Computed values

LiRhSe$_2$ (space group #164) / HSE06 / computed lowest direct bandgap 1.583 eV
NbMoPt6Zn4 (space group I4/mmm) / LDA / volume 14.2 Å3/atom
rhombohedral Ba₂LaRuO₆ (space group No. 148), uniaxially strained by -2% along [112̄0] / r2SCAN (remark: not the ground state; without LO-TO splitting) / maximum zone-center phonon frequency (no LO-TO splitting) 741 cm-1
IrSbP (space group #14) / r2SCAN / volume 18.7 Å3/atom
PbGe$_5$Si$_2$ (space group #25) / LDA / computed E$_{gap}$ 0.00 eV
ordered Ga$_{0.5}$Al$_{1.5}$BAs$_3$ (space group #156) / r2SCAN / volume 19.8 Å3/atom
LiRuSb$_2$O$_6$ (space group #146), on the lattice of LiRuBi2O6 / PBEsol+DMFT / largest screened d-shell local moment in the paramagnetic phase 0.573 Bohr magnetons / max. d-shell μ$_{inst}$ 1.570 Bohr magnetons / quasiparticle mass enhancement 1/Z 1.470
D019 Ni$_3$Sn, +2.4% uniaxial strain along [1-100], other dimensions held / LDA / computed E$_{gap}$ 0.00 eV [measured: unstrained Ni3Sn (P63/mmc): band gap = 0 eV (a metal, no gap)]